{"formula": "B2 MgAu", "sg": "Pm-3m", "xc": "r2SCAN", "calculated band gap [eV]": 0.00}
{"formula": "Na2ZnSe2", "sg": "I-42d", "xc": "r2SCAN", "calculated band gap [eV]": 2.32, "observed": "Na2ZnSe2 (Ibam): band gap = 2.9 eV (powder, diffuse reflectance)"}
{"formula": "Ba3SrB8S16", "sg": "P422", "xc": "r2SCAN", "calculated band gap [eV]": 2.68}
{"formula": "MgAs2O4", "sg": "P42/mbc", "xc": "HSE06", "calculated band gap [eV]": 4.16}
{"formula": "AuTh2N2", "sg": "I4/mmm", "xc": "PBEsol", "calculated band gap [eV]": 0.00}
{"formula": "Cs2PdI4Br2", "sg": "Imm2", "xc": "HSE06", "calculated band gap [eV]": 1.00}
{"formula": "demicheleite-(I) (bismuth thioiodide)", "xc": "HSE06", "calculated band gap [eV]": 2.51, "observed": "band gap = 1.51 eV (powder, diffuse reflectance)"}
{"formula": "Cr4TaN5", "sg": "P-6m2", "xc": "HSE06", "calculated band gap [eV]": 0.50}
{"formula": "HgInAlTe4", "sg": "I-4", "xc": "DD-RSH-CAM with spin-orbit coupling", "calculated band gap [eV]": 1.45}
{"formula": "NaAlF4", "sg": "Cmcm", "xc": "HSE06", "calculated band gap [eV]": 9.25}
{"formula": "LaPd2Sb2", "sg": "P4/nmm", "xc": "r2SCAN", "calculated band gap [eV]": 0.00, "observed": "band gap = 0 eV (a metal, no gap)"}
{"formula": "α-cristobalite gallium(III) phosphate", "xc": "HSE06", "calculated band gap [eV]": 6.62, "observed": "GaPO4 (P3121): band gap = 7.1 eV"}
{"formula": "cubic terbium(III) hydride", "xc": "r2SCAN", "remark": "4f levels left out", "calculated band gap [eV]": 0.00}
{"formula": "Cs2YIO6", "sg": "Fm-3m", "xc": "HSE06", "calculated band gap [eV]": 3.89}
{"formula": "Cs2Zn10P3Br13", "sg": "Pc", "xc": "HSE06", "calculated band gap [eV]": 3.27}
{"formula": "BaLa2ON2", "sg": "Cm", "xc": "r2SCAN", "calculated band gap [eV]": 1.06}